Simulation summary

Li2SrGeS4 (I-42m) | DFT (PBE) | shear modulus: 22 GPa | Young's modulus: 57 GPa
CuK4O2Br2 (No. 72) | r2SCAN+rVV10 | largest atomic moment: 0.59 μB | magnetisation: 0.00 T | lead of parallel spins over the best other order: -8 meV per magnetic atom
CdBeRh3 (No. 221) | r2SCAN meta-GGA | density: 9.98 g/cm³ | energy above competing phases: 368 meV/atom | cohesive energy: 4.18 eV/atom | states at Fermi level: 0.69 per eV per atom
AgSO4 (silver(II) sulfate) (No. 2) | r2SCAN+D4 | volume: 14 Å³/atom
Rb4RuH6 (Im-3m) | r2SCAN+rVV10 | volume: 24 Å³/atom
Hg5Ga2Si2Te11 (P1) | r2SCAN meta-GGA | volume: 34 Å³/atom
V2Cs3O5F4 (No. 1) | HSE06 hybrid DFT | calculated band gap: 3.9 eV
MnMgS2 (No. 15) | r2SCAN meta-GGA | calculated band gap: 1.8 eV
LiMn2O4 (P-3m1) | r2SCAN+U | density: 4.41 g/cm³ [expt.: LiMn2O4 (spinel, Fd-3m): density = 4.2 g/cm³ (theoretical (X-ray) density)]
ScZrTaB6 (R3m) | r2SCAN meta-GGA | shear modulus: 250 GPa | Young's modulus: 566 GPa
MgFeBeH6 (P4/n) | r2SCAN meta-GGA | formation energy: -0.1 eV/atom
TlCs2 (No. 225) | DFT (PBE) | largest atomic moment: 0.82 μB | magnetisation: 0.00 T | size of the spin polarisation at Fermi level: 0.0 % | lead of parallel spins over the best other order: -106 meV per magnetic atom
KSbTe2 (No. 166) | r2SCAN meta-GGA | magnetic moment: 0.0 μB/atom
FeO(OH) (iron oxyhydroxide) (No. 62) | r2SCAN+U | largest atomic moment: 3.85 μB | magnetisation: 0.00 T | lead of parallel spins over the best other order: -181 meV per magnetic atom [expt.: ordered moment = 3.64 μB (for Fe, 64.8 K, neutron powder diffraction), saturation magnetisation = 0.0025 T (goethite, weak moment from uncompensated spins at vacancies)]
FeBa2SbO6 (No. 225) | HSE06 hybrid DFT | calculated band gap: 3.4 eV
double perovskite IrLa2LiO6 | r2SCAN meta-GGA | density: 7.72 g/cm³ | cohesive energy: 5.94 eV/atom
TiH (titanium monohydride) (No. 166) | r2SCAN meta-GGA (remark: the magnetic order is undecided) | largest atomic moment: 0.16 μB | magnetisation: 0.17 T | size of the spin polarisation at Fermi level: 16 % | lead of parallel spins over the best other order: 0.0 meV per magnetic atom
TlMg2Br6 (P-1) | HSE06 hybrid DFT | calculated band gap: 2.3 eV
AgMoF8 (P21) | r2SCAN+U | magnetic moment: 0.0 μB/atom
TaBaCN (No. 129) | HSE06 hybrid DFT | density: 8.24 g/cm³ | energy above competing phases: 56 meV/atom
TeO2 (P212121) | r2SCAN+D4 | volume: 15 Å³/atom [expt.: volume = 15.23 Å³/atom (diffraction)]
FeMnCoO3F (No. 62) | r2SCAN+U | magnetic moment: 0.3 μB/atom
HgTl2SiS4 (No. 121) | r2SCAN+rVV10 | formation energy: -0.6 eV/atom
Cu3TaTe4 (P-43m) | HSE06 hybrid DFT | calculated band gap: 1.7 eV